First-principles data

| Crystal | Symmetry | System | Functional | Remark | Result | measured |
|---|---|---|---|---|---|---|
| TaMoS4 | - | 2D sheet, under an in-plane biaxial strain of +3% | DFT (PBE) | - | N(E) within ~0.2 eV of E_F 0.406 states/eV per atom; strain energy per atom 25.09 meV per atom; mean normal membrane stress (tension positive) 4.136 N/m | - |
| tetragonal CsInCl4 | P42/nmc | at 2 GPa | HSE06 hybrid DFT | - | calculated smallest direct gap 5.123 eV | - |
| monoclinic Ag3AuCu2Sn2 | Pm | ε_biax = +1.5% in the (010) plane | DFT (PBEsol) | - | mean atomic volume 17 Å3/atom | - |
| trigonal ordered CdSe0.5Te0.5 | P3m1 | ε_biax = +3% in the (0001) plane | bond-order (force field) | - | strain energy per atom 14.08 meV per atom; average in-plane normal stress (+ tensile, − compressive) 2.349 GPa | - |
| rhombohedral ordered In0.5Al0.5N | R3m | - | DFT (PBEsol) | doubtful | static k value 11 | - |
| tetragonal LaYSb2 | P4/mmm | - | r2SCAN meta-GGA | - | N(E) within ~0.2 eV of E_F 0.087 states/eV per atom | - |
| Zr2Nb3CN4 | Immm | - | MACE-MPA-0 (machine-learned potential) | - | mean atomic volume 12 Å3/atom | - |
| BiTe | P-3m1 | -3% biaxial strain in the (0001) plane | GFN1-xTB (tight binding) | - | mean atomic volume 30 Å3/atom | unstrained BiTe (P-3m1): volume 33.94 Å³/atom (diffraction) |
| LiZn2O3 | C2/c | - | r2SCAN meta-GGA | doubtful: it includes the strain energy of another functional's geometry | enthalpy of formation -1.5 eV per atom | - |
| L12-ordered CuAu3 | - | - | EAM (force field) | - | lowest optical-branch frequency at the BZ center (negative for an imaginary mode) 83.38 cm⁻¹ | - |
| In2TeS | Fmmm | -1.6% biaxial strain in the (001) plane | r2SCAN meta-GGA | - | mean atomic volume 30 Å3/atom | - |
| ZrO2 | P42/nmc | at 7.5 GPa | r2SCAN meta-GGA | - | lowest optical-branch frequency at the BZ center (negative for an imaginary mode) 149.2 cm⁻¹ | - |
| fcc aluminum | - | ε_biax = +1% in the (001) plane | DFT (PBEsol) | doubtful | strain energy per atom 2.351 meV per atom | - |
| cubic cobalt aluminide | P213 | - | DFT (PBE) | without LO-TO splitting | highest phonon wavenumber at q = 0 (without LO–TO splitting) 403 cm⁻¹ | - |
| tetragonal LiZn | P4/mmm | - | MS2 | - | mean atomic volume 14 Å3/atom | LiZn (Fd-3m): volume 15.14 Å³/atom (diffraction) |
| orthorhombic PtNiGeSi | Pmn21 | - | MACE-MPA-0 (machine-learned potential) | - | lowest optical-branch frequency at the BZ center (negative for an imaginary mode) 64.36 cm⁻¹ | - |
| trigonal AuCuSnBi | P3m1 | - | DFT (PBEsol) | - | N(E) within ~0.2 eV of E_F 0.441 states/eV per atom; average band velocity magnitude at E_F 8.119 10⁵ m/s | - |
| monoclinic PdMoSe4 | P2/m | - | rev-vdW-DF2 | - | enthalpy of formation -0.3 eV per atom | - |
| hexagonal Pb5HgS6 | P-6m2 | - | PET-OMat-S (machine-learned potential) | - | lowest optical-branch frequency at the BZ center (negative for an imaginary mode) 18.14 cm⁻¹ | - |
| tetragonal Sb2TiScO6 | I4/m | at 12 GPa | DFT-LDA | - | N(E) within ~0.2 eV of E_F 0.305 states/eV per atom | - |
| marcasite ruthenium diphosphide | - | (100)-plane biaxial strain: +3%, cell clamped out of plane | CHGNet 0.3.0 (machine-learned potential) | - | lowest optical-branch frequency at the BZ center (negative for an imaginary mode) -98.36 cm⁻¹ | - |
| Sb | Pm-3m | at 1 GPa | DFT (PBE) | - | cell length a 3.092 angstrom; mass density 6.840 g/cc; mean nearest-neighbour distance 3.092 angstrom | Sb (Pm-3m) at ambient pressure: a = 3.16 Å (diffraction); Sb (hexagonal, R-3m) at ambient pressure: density 6.69 g/cm³ (293 K) |
| orthorhombic MgZnSnO4 | Imma | ε_biax = +1.6% in the (001) plane | DFT (PBEsol) | - | strain energy per atom 2.386 meV per atom; average in-plane normal stress (+ tensile, − compressive) 2.163 GPa | - |
| alpha-cristobalite germanium dioxide | - | ε_biax = +2.4% in the (001) plane | DFT (PBEsol) | without LO-TO splitting | highest phonon wavenumber at q = 0 (without LO–TO splitting) 913 cm⁻¹ | unstrained GeO2 (rutile, P42/mnm): highest zone-centre phonon 870 cm⁻¹ (single crystal, B2g, Raman) |
| In3AlS4 | I-42m | - | DFT-LDA | - | enthalpy of formation -0.7 eV per atom | - |
| hexagonal Sr3BAsO3 | P63/mmc | - | DFT (PBE) | - | lowest optical-branch frequency at the BZ center (negative for an imaginary mode) 58.23 cm⁻¹ | - |
| hexagonal Bi2ScAlO6 | P-6m2 | - | DFT (PBE) | - | calculated band-gap energy 1.2 eV | - |
| La2Au4GaSb | R-3m | - | PET-MAD-S 1.6 (machine-learned potential) | - | enthalpy of formation -0.7 eV per atom | - |
| MnFePd3Pt3 | Amm2 | on the lattice of MnFePd3Ni3 | DFT (PBEsol) | - | mean nearest-neighbour distance 2.592 angstrom; mean Pt-site bond distance (CN = 12) 2.608 angstrom | - |
| monoclinic PbPSe3 | P21/c | lattice parameters set to SnPSe3 values | HSE06@PBE | - | calculated band-gap energy 2.3 eV | unstrained PbPSe3 (monoclinic, P21/c): band gap 1.88 eV (indirect) |
| InTe | Fm-3m | - | r2SCAN meta-GGA | - | mean atomic volume 30 Å3/atom | volume 29.22 Å³/atom (diffraction) |
| tetragonal perovskite barium titanate | - | - | PET-OMat-S (machine-learned potential) | - | mean atomic volume 14 Å3/atom | volume 12.81 Å³/atom (298 K, diffraction) |